Cu2SnGeO6 [Pmm2] | HSE06+D3(BJ) (remark: not the ground state) | calculated bandgap: 2.50 eV
Rb2TeO3 [P321], (0001) plane strained biaxially by -0.75% | r2SCAN+SOC | mean atomic volume: 22.7 Å^3/atom [measured: unstrained Rb2TeO3 (C2/m): volume = 22.73 Å³/atom (diffraction)]
IrWO4 [I41md] | PBEsol | Poisson's ratio νH in the Hill approximation: 0.367 | isotropic aggregate VP: 5.875 km/s | polycrystalline transverse sound velocity: 2.693 km/s | elastic-constant Debye temperature TD: 406.6 K
In2Al3GaAs4Sb2 [Cm] | PBEsol | calculated bandgap: 0.00 eV
Ba3S2Se [P-3m1] | PET-OMAD-S (machine-learned potential) | compression modulus: 42 GPa
ordered Cs0.2K0.8H [C2/m], -1.5% (001) biaxial strain, out-of-plane dimension fixed | HSE06 | calculated direct gap Eg,dir: 3.982 eV
ordered AlSb0.6As0.4 [Cm], (001) plane strained biaxially by +0.75% | HSEsol | calculated direct gap Eg,dir: 1.914 eV
Ca2AgZn3 [R-3m] | r2SCAN | density of states within about 0.2 eV of the Fermi energy: 0.470 states/eV per atom | free-carrier plasma energy averaged over all directions: 5.828 eV | ħω_p,ab: 6.139 eV | ωp ∥ c: 5.151 eV | direction-averaged resistivity scaling figure of merit (ρ0λ): 11.98 10⁻¹⁶ Ω m² | in-plane ρλ product: 10.66 10⁻¹⁶ Ω m²
ordered Rb0.75K0.25H [Pm-3m] | r2SCAN+D3(BJ) | static k value: 7.7
Be2CuGaS4 [I-42m] | PBEsol | lowest zone-centre optic mode frequency (negative when imaginary): 125.0 cm⁻¹ | direction-averaged optical dielectric constant: 6.736 | directionally averaged long-wavelength refractive index: 2.595 | optical birefringence (extraordinary minus ordinary): 0.023
orthorhombic CaGeO3 perovskite, uniaxial [001] strain of +0.5% | PBEsol (remark: without LO-TO splitting) | highest optical phonon frequency at Γ: 749 cm⁻¹
ScAuSn [P63mc] | PBEsol | density of states within about 0.2 eV of the Fermi energy: 0.243 states/eV per atom | free-carrier plasma energy averaged over all directions: 1.790 eV | ħω_p,ab: 1.972 eV | ωp ∥ c: 1.355 eV | direction-averaged resistivity scaling figure of merit (ρ0λ): 66.45 10⁻¹⁶ Ω m² | in-plane ρλ product: 57.91 10⁻¹⁶ Ω m²
ScAu4 [I4/m], uniaxial [110] strain of +0.8% | HSE06 | lowest zone-centre optic mode frequency (negative when imaginary): 74.14 cm⁻¹
SrCaPb2TeSeS2 [Pm] | HSEsol | calculated bandgap: 2.08 eV
BeCdZn2S4 [I-42m] | LDA | E_form: -0.90 eV per atom
NbTa2C2 [R-3m] | r2SCAN | c-axis resistivity scaling figure of merit (ρ0λ): 9.516 10⁻¹⁶ Ω m²
RbNaPH [P3m1] | PBEsol | E_form: -0.33 eV per atom
ordered Mg0.4Zn0.6Se [R3m] | PBEsol | directionally averaged hole effective mass (harmonic mean): 0.338 m0
CrTiSi3C5 [P3m1], (0001) plane strained biaxially by +0.5% | r2SCAN+rVV10 | mean atomic volume: 11.1 Å^3/atom
AcAgOSe [P4/nmm] | r2SCAN (remark: without LO-TO splitting) | highest optical phonon frequency at Γ: 425 cm⁻¹
TiNb3C3 [R3m] | MACE-MPA-0 (machine-learned potential) (remark: doubtful: the cell is unstable against strain in DFT) | compression modulus: 204 GPa
Ti3Mo2 [R-3m], (0001) plane strained biaxially by -1% | PBEsol (remark: without LO-TO splitting) | highest optical phonon frequency at Γ: 252 cm⁻¹
Rb3Cr3TeS5 [Cm] | PBEsol (remark: doubtful) | directionally averaged hole effective mass (harmonic mean): 1.784 m0
Ga2SiSe [I-42d], +1% biaxial strain in the (100) plane | r2SCAN0 | calculated direct gap Eg,dir: 2.590 eV